Calculated properties

According to WC, Fe₅O₈Zn (space group F4̄3m) has a density of electronic states g(E) within roughly 0.4 eV on either side of the Fermi level of 0.444 states/eV per atom, a DOS spin polarization near EF of -47.87 % and a maximum local spin moment of 3.631 Bohr magnetons.
According to DFT (PBEsol), Mg3ZnO4 (space group Pmmm) (-3% uniaxial strain along [100]) (remark: without LO-TO splitting) has a highest phonon wavenumber at q = 0 (without LO–TO splitting) of 585 cm-1.
At the DFT (PBE) level, Hg2CuTi-type CoSiTi₂ (-2% biaxial strain in the (001) plane) shows a maximum local spin moment of 1.157 Bohr magnetons, an energy difference ΔE with respect to the unstrained lattice of 8.925 meV atom⁻¹ and an average in-plane stress (tensile positive) of -4.623 GPa.
At the DFT (PBE) level, GePb (space group F4̄3m) shows a cell volume per atom of 33.4 Å3/atom.
At the PBE+U level, Ba₃CaF₁₆Mn₄ (space group Cm) shows an enthalpy of formation of -3.57 eV atom⁻¹.
According to DFT-LDA, GaO₈Sc₃Zn₂ (space group Cm) (on the lattice of Zn2GaAl3O8) has a CBM effective mass of 0.49 m_e.
At the DFT-LDA level, PtPdSi (space group F-43m) (+1.5% biaxial strain in the (001) plane) shows a density of electronic states g(E) within roughly 0.2 eV on either side of the Fermi level of 0.410 states/eV per atom and a Fermi-surface average of vF of 7.163 10⁵ m/s.
According to r2SCAN+rVV10, BiGe₂S₅Sb (space group P3m1) has a CBM effective mass of 0.26 m_e.
At the DFT (PBEsol) level, AgKO₄Sc₂ (space group C2/m) shows a cell parameter a of 12.47 Å, a unit cell dimension b of 3.196 Å, a c of 5.538 Å, a ρ_calc of 4.753 g cm⁻³, an avg. NN distance rNN of 2.137 Å and a lattice angle β of the conventional cell of 107.7 deg.
At the DFT (PBE) level, TaNb2MoCo8 (space group R3m) shows a density of electronic states g(E) within roughly 0.4 eV on either side of the Fermi level of 1.471 states/eV per atom and a maximum local spin moment of 0.004 Bohr magnetons.
According to DFT (PBEsol), wurtzite aluminum nitride (space group P6₃mc) has a calculated electronic band gap of 4.21 eV. Experiment gives it a band gap of 6.2 eV (2H, direct).
According to DFT-LDA, GaInTe₂ (space group P6̄m2) has a cell volume per atom of 31.8 Å3/atom.
According to DFT-LDA, a free-standing 2D crystal of molybdenum disulfide (+3% biaxial strain in its plane) has a CBM effective mass of 0.38 m_e.
According to DFT (PBE), MgO₂Zn (space group R3̄m) has a polycrystalline shear modulus in the Voigt-Reuss-Hill approximation of 74.74 GPa, an E_VRH of 193.5 GPa and a relative total energy (Pmn21 phase taken as zero) of 42.68 meV atom⁻¹.
According to DFT (PBEsol), CoCu₂S₄Si (space group I4̄2m) (at 5 GPa) has a cell volume per atom of 16.1 Å3/atom. When CoCu2S4Si (I-42m) at ambient pressure is measured, the volume is 17.87 Å³/atom (diffraction).
At the DFT (PBEsol) level, CrNaSe₂ (space group R3̄m) (-0.75% uniaxial strain along [1-100]) (remark: doubtful) shows a CBM effective mass of 0.37 m_e.
At the SevenNet-l3i5 (machine-learned potential) level, calcite-type indium borate (space group R3̄c) shows a cell volume per atom of 10.9 Å3/atom. In the lab, it shows a volume of 10.36 Å³/atom (296 K, diffraction).
According to DFT-LDA, Pb₂SSe (space group R3̄m) has a calculated minimum direct energy gap of 0.339 eV. Experimentally, PbS0.5Se0.5 (alloy, Fm-3m) has a band gap of 0.33 eV (300 K).
According to MACE-MPA-0 (machine-learned potential), C₂In₂Mn₃Ru₃ (space group P4̄m2) has an enthalpy of formation of 0.01 eV atom⁻¹.
According to PET-MAD-S 1.6 (machine-learned potential), PtRh2Ni3Al6 (space group Pmm2) (+1.5% biaxial strain in the (100) plane) has an energy difference ΔE with respect to the unstrained lattice of 2.951 meV atom⁻¹ and an average in-plane stress (tensile positive) of 2.597 GPa.
According to DFT (PBE), O₅SiW (space group I4mm) (remark: without LO-TO splitting) has a highest phonon wavenumber at q = 0 (without LO–TO splitting) of 1062 cm-1.
According to rSCAN, aluminum vanadate (space group Cmmm) has a CBM effective mass of 0.94 m_e.
According to PBE0@PBE, Al₂SSe (space group P6̄m2) (at 4 GPa) has a calculated electronic band gap of 2.25 eV.
According to DFT (PBEsol), cubic barium zirconate (+2.4% uniaxial strain along [111], other dimensions held) (remark: without LO-TO splitting) has a highest phonon wavenumber at q = 0 (without LO–TO splitting) of 480 cm-1. Measurements on unstrained BaZrO3 (cubic perovskite, Pm-3m) find a highest zone-centre phonon of 516 cm⁻¹ (single crystal, infrared reflectivity with Kramers-Kronig analysis).